With r²SCAN+rVV10, we obtain for tetragonal Bi3GaAg3Sc (P4/mmm) (nonmagnetic calculation) a density ρ of 9.44 g/cm³, a crystal binding energy relative to isolated atoms of 3.21 eV atom⁻¹ and an electronic DOS g(EF) of 0.368 per eV per atom. With DFT (r2SCAN), we obtain for the (110) tetragonal Th2CrN4 surface (I4/mmm) a γ_surf of 1.42 J/m^2. With r²SCAN+U, we obtain for rhombohedral CrCo3Li4O8 (R-3m) a volume of 8.1 Å^3/atom. With r²SCAN+rVV10, we obtain for α-SnS (Pnma) a calculated energy gap of a single layer in vacuum of 1.87 eV. With DFT (r2SCAN), we obtain for hexagonal AuCo3 (P6_3/mmc) a magnetization M of 1.48 μB per atom. With DFT (r2SCAN), we obtain for the (001) monoclinic WRu4Sr8TeO24 surface (C2/m) a γ_surf of 0.67 J/m^2. Calculations on orthorhombic Mg4Si2O7(OH)2·H2O (Imm2) with hybrid DFT (HSE06) yield a calculated minimum direct energy gap of 6.52 eV. With DFT (r2SCAN), we obtain for hexagonal ZnO (P6_3/mmc) a volume of 9.8 Å^3/atom. In the lab, ZnO (P63mc) shows a volume of 11.90 Å³/atom (293 K, diffraction). Calculations on rhombohedral GaIn3Rh2Co6Ti4 (R-3m) with DFT (r2SCAN) yield a volume of 14.1 Å^3/atom. Calculations on Ca5MgFe4(CO2)2(CO3)12 (P1) with r²SCAN+U yield a volume of 11.7 Å^3/atom. Calculations on tetragonal NbGeAs (P4/nmm) with DFT (r2SCAN) yield a density ρ of 7.81 g/cm³, an energy above the convex hull of competing phases of 21 meV atom⁻¹, a crystal binding energy relative to isolated atoms of 4.89 eV atom⁻¹ and an electronic DOS g(EF) of 0.31 per eV per atom. With DFT (r2SCAN), we obtain for AgHf2O3(BO3) (P21/m) an enthalpy of formation of -2.75 eV atom⁻¹. Calculations on WC-type VN (P-6m2) with DFT (r2SCAN) yield a density ρ of 6.35 g/cm³, an energy above the convex hull of competing phases of -187 meV atom⁻¹, a crystal binding energy relative to isolated atoms of 6.07 eV atom⁻¹ and an electronic DOS g(EF) of 0.10 per eV per atom. As measured, VN (B1 rock-salt, Fm-3m) has a density of 6.102 g/cm³ (calculated from X-ray lattice constant). As measured, VN (rock-salt, Fm-3m) has a cohesive energy of 6.25 eV per atom. Calculations on orthorhombic AgTlSe (Pnma) with DFT (r2SCAN) yield a magnetization M of 0.00 μB per atom. With DFT (r2SCAN), we obtain for orthorhombic CuBa2Te3 (Pnma) a density ρ of 5.66 g/cm³, an energy above the convex hull of competing phases of 77 meV atom⁻¹, a crystal binding energy relative to isolated atoms of 3.83 eV atom⁻¹ and an electronic DOS g(EF) of 0.70 per eV per atom. Calculations on tetragonal VNb2O7 (P4/mmm) with r²SCAN+U+rVV10 yield a largest site-resolved magnetic moment of 0.69 Bohr magnetons, a volume magnetization μ0M of 0.00 T and a min(E_non-FM) − EFM of -48 meV per magnetic atom. With DFT (r2SCAN), we obtain for monoclinic BeB4O8H2 (P2_1) a density ρ of 2.92 g/cm³, an energy above the convex hull of competing phases of 35 meV atom⁻¹ and a crystal binding energy relative to isolated atoms of 6.03 eV atom⁻¹. Calculations on monoclinic HgAgCl4 (P2_1/c) with r²SCAN+rVV10 yield a volume of 25.0 Å^3/atom. Calculations on orthorhombic VMnCuO4 (Pnma) with r²SCAN+U+rVV10 yield a magnetization M of 0.00 μB per atom. With DFT (r2SCAN), we obtain for the (100) tetragonal PtNi4Co3 surface (P4/mmm) a work function Φ of 4.76 eV. Calculations on triclinic BeGeW2Te6 (P-1) with r²SCAN+rVV10 yield a density ρ of 7.33 g/cm³, an energy above the convex hull of competing phases of 38 meV atom⁻¹, a crystal binding energy relative to isolated atoms of 4.11 eV atom⁻¹ and an electronic DOS g(EF) of 0.08 per eV per atom. With DFT (r2SCAN), we obtain for tetragonal GaCuMn2 (P4/mmm) a density ρ of 7.37 g/cm³, an energy above the convex hull of competing phases of 43 meV atom⁻¹, a crystal binding energy relative to isolated atoms of 3.44 eV atom⁻¹ and an electronic DOS g(EF) of 0.41 per eV per atom. With r²SCAN+rVV10, we obtain for the (110) monoclinic TlNaBr4 surface (P2_1/c) a γ_surf of 0.15 J/m^2. With DFT (r2SCAN), we obtain for triclinic Ir4MnMg3Ca6Na2O24 (P-1) a volume of 11.2 Å^3/atom. Calculations on FeCo4Al (C2/m) with DFT (r2SCAN) yield a largest site-resolved magnetic moment of 2.99 Bohr magnetons, a volume magnetization μ0M of 1.64 T, an absolute value of the spin polarization at EF of 60 % and a min(E_non-FM) − EFM of 59 meV per magnetic atom. Calculations on monoclinic FeLi2F4 (P2_1/c) with r²SCAN+U yield a density ρ of 3.53 g/cm³ and an energy above the convex hull of competing phases of 36 meV atom⁻¹. Calculations on rhombohedral NiBaC (R-3m) with DFT (r2SCAN) yield an enthalpy of formation of -0.06 eV atom⁻¹. With DFT (r2SCAN), we obtain for hexagonal MoCdS2 (P-6m2) an enthalpy of formation of -0.66 eV atom⁻¹. With DFT (r2SCAN), we obtain for K2Pt3TiCl12 (P-1) a density ρ of 3.86 g/cm³, an energy above the convex hull of competing phases of 63 meV atom⁻¹ and a crystal binding energy relative to isolated atoms of 3.45 eV atom⁻¹. With r²SCAN+rVV10, we obtain for monoclinic BiSbSe4 (Cm) a volume of 27.7 Å^3/atom. Calculations on MoN2 (P-6m2) with AFQMC on cohesion (against r²SCAN) yield an auxiliary-field quantum Monte Carlo correction to the cohesive energy of 0.28 eV atom⁻¹. Calculations on Fe6Si2B (P-62m) with DFT (r2SCAN) yield a K0 of 208 GPa.